## Ni3Pt3Mn2 (space group No. 1)
DFT (r2SCAN) results
density of states within about 0.4 eV of the Fermi level: 0.962 states/eV per atom
largest spin moment on one atom: 3.586 μB

## In4GaN5 (space group I-4)
hybrid DFT (HSE06) results
calculated band gap: 0.90 eV
experimental value: Ga0.2In0.8N (alloy, P63mc): band gap 0.98 eV (film, 10 K, photoluminescence)

## Bi2Sn2Ag3Cu3 (space group No. 6)
DFT (LDA) results
energy of formation: 0.13 eV/atom

## Mn2LaSiN (space group No. 63), +1.5% uniaxial deformation along [100]
DFT (r2SCAN) results
lattice constant a: 3.932 Å
lattice constant b: 11.37 Å
lattice constant c: 7.230 Å
density: 5.978 g/cm³
mean distance to the nearest neighbour: 2.200 Å
shortest distance from N to its first shell of neighbours: 1.920 Å

## TiTaNbMo6 (space group P312), -1.5% biaxial strain in the (0001) plane
MACE-MPA-0 (machine-learned potential) results
volume: 16.1 Å³/atom

## δ-Ga3Ni5
PBEsol+DMFT results
largest lasting moment of a d shell in the paramagnet: 0.068 μB
largest instantaneous moment of a d shell: 0.995 μB
mass enhancement of the quasiparticles: 1.342

## Zr4C3P (space group No. 166)
hybrid DFT (HSE06) results
remark: without LO-TO splitting
top optical phonon: 633 cm-1

## Zr4BN3 (space group No. 221)
DFT (r2SCAN) results
density of states within about 0.2 eV of the Fermi level: 0.300 states/eV per atom

## C18H10Cl2N2O4 (space group No. 14), pressurized to 1.5 GPa
r2SCAN+D3(BJ) results
lowest optical phonon at the zone centre (negative if imaginary): 47.80 cm⁻¹

## Mg3Cu2Cd2P4 (space group P-3m1), on the lattice of Mg3Cu2Zn2P4
DFT (r2SCAN) results
density of states within about 0.4 eV of the Fermi level: 0.064 states/eV per atom

## VTa3C2P2 (space group No. 164)
DFT-PBEsol results
lowest optical phonon at the zone centre (negative if imaginary): 57.90 cm⁻¹

## Pd5FeCr6 (space group No. 71)
PET-OMat-S (machine-learned potential) results
remark: without LO-TO splitting
top optical phonon: 242 cm-1

## In3MnSr (space group No. 221), +1% uniaxial deformation along [001]
DFT-PBEsol results
largest spin moment on one atom: 2.357 μB
energy relative to the unstrained cell: 1.031 meV/atom
uniaxial stress, positive in tension: 1.394 GPa

## Ru8Pt (space group No. 139)
DFT (LDA) results
remark: doubtful: it includes the strain energy of another functional's geometry
energy of formation: 0.08 eV/atom

## Au2Rh3IrLa4 (space group No. 8), +1.5% uniaxial deformation along [100]
DFT-PBEsol results
density of states within about 0.2 eV of the Fermi level: 0.662 states/eV per atom
energy relative to the unstrained cell: 1.160 meV/atom
uniaxial stress, positive in tension: 0.976 GPa

## GaIn3PAs3 (space group No. 8), +1% (001) biaxial strain
DFT-PBEsol results
volume: 26.3 Å³/atom